rhombohedral AgBa2Si(11-20) surface (space group R3m), 9.1 Å film; LDA (VWN) (remark: doubtful: it includes the strain energy of another functional's geometry); E_surf 0.60 J/m²
orthorhombic WYB4 (space group Pbam), Zr_Y, 1 in 8; DFT (LDA); theoretical energy of the lowest unoccupied state relative to the highest occupied state 0.000 eV
monoclinic Zn4Cd2S5Se (space group Pm), Al_Cd (next to 3 S and 1 Se), 1 in 4; PET-OMat-S (machine-learned potential); substitution energy E_sub -0.03 eV
tetragonal CuPN2 (space group I-42d), Bi_Cu, 1 in 8; DFT-r2SCAN; a 4.608 Å; lattice parameter c 7.639 Å; mean distance between the dopant and its 4 nearest neighbours 2.363 Å; ΔV_atom/V_atom 6.295 %
HfZrC2 (space group P3m1); OFR2; density of electronic states g(E) within roughly 0.4 eV on either side of the Fermi level 0.146 states/eV per atom
rhombohedral SnMnTl2Cl6 (space group R-3); BEEF-vdW (remark: not the ground state; doubtful: it includes the strain energy of another functional's geometry); formation enthalpy -1.20 eV atom⁻¹
trigonal Pt2MnO6 (space group P-31m); r2SCAN+rVV10; formation enthalpy -1.05 eV atom⁻¹
tetragonal ordered LiBr0.5I0.5(110) surface (space group I-42d), 6.4 Å film; DFT-HSE06; mean nearest-neighbour distance 2.508 Å; slab thickness between the outermost nuclei 4.768 Å; minimum distance between any two atoms 2.418 Å
tetragonal Pd2NpSi2 (space group I4/mmm); r2SCAN-L (remark: not the ground state); density of electronic states g(E) within roughly 0.2 eV on either side of the Fermi level 0.889 states/eV per atom; degree of spin polarisation around E_F 21.86 %; largest on-site spin moment 3.630 Bohr magnetons
trigonal Mo6NbTaTi (space group P312); SevenNet-0 (machine-learned potential); atomic volume 16.5 A^3/atom
monoclinic ordered Mg0.5Cd0.5S0.5Se0.5(010) surface (space group Cm), 10.4 Å film; HISS; theoretical band-gap energy 3.53 eV
GaFeV, (110) film, about 10 Å thick, with Zn for the outermost Ga; DFT-PBEsol (remark: doubtful); largest on-site spin moment 0.302 Bohr magnetons
monoclinic ordered CdS0.2Te0.8(010) surface (space group Cm), 4.5 Å film; N12 (remark: doubtful: it includes the strain energy of another functional's geometry); E_surf 0.13 J/m²
monoclinic LuYGe2O7 (space group C2), V_Ge (q = 0), 33-atom cell, from the pure elements; DFT-r2SCAN (remark: doubtful: it includes the strain energy of another functional's geometry); formation enthalpy 12.28 eV
tetragonal Sn4Zn3CuBa2 (space group P-4m2), V_Zn (q = 0) (4-fold site), 30-atom cell, from the pure elements; DFT-r2SCAN (remark: doubtful); formation enthalpy 0.77 eV
monoclinic KCsO(001) surface (space group C2/m), 6.8 Å film; HISS+SOC; IP 2.87 eV
cubic MnO2 (manganese dioxide) (space group Fd-3m); r2SCANh (remark: not the ground state); theoretical maximum gap around the Fermi energy 2.606 eV; theoretical energy of the lowest unoccupied state relative to the highest occupied state 2.606 eV; largest on-site spin moment 2.765 Bohr magnetons [expt.: MnO2 (P42/mnm): band gap = 0.26 eV (powder), ordered moment = 2.34 μB (for Mn)]
orthorhombic CdPb2S3(001) surface (space group Immm), 6.1 Å film; DFT-r2SCAN; electron affinity 4.33 eV
tetragonal Ti4CO(110) surface (space group I4_1md), 4.9 Å film; PBEsol+DMFT; largest paramagnetic-state d-shell local moment at long times 0.420 Bohr magnetons; maximum equal-time d-shell moment 1.630 Bohr magnetons; quasiparticle mass enhancement 1.335
rhombohedral ordered ScHf0.75Zr0.25N2 (space group R-3m), Zr_Hf (q = 0), 32-atom cell; DFT-PBEsol; density of electronic states g(E) within roughly 0.4 eV on either side of the Fermi level 0.225 states/eV per atom
orthorhombic Sc5PS4(001) surface (space group Immm), 9.1 Å film; DFT-HSE06; electron work function 2.96 eV
tetragonal Al4NiLa2Ge2 (space group I4/mmm); DFT-HSE06; density of electronic states g(E) within roughly 0.2 eV on either side of the Fermi level 0.365 states/eV per atom
cubic Cr4InCuS8 (space group F-43m), P_S (next to 3 Cr and 1 In), 1 in 16; DFT-r2SCAN; a 10.09 Å; mean distance between the dopant and its 4 nearest neighbours 2.408 Å; ΔV_atom/V_atom -0.191 %
monoclinic Mo3Ti2Si4 (space group P2_1/c), Sb_Si (next to 4 Mo, 1 Si and 4 Ti), 1 in 16; PET-OMat-S (machine-learned potential); substitution energy E_sub 1.89 eV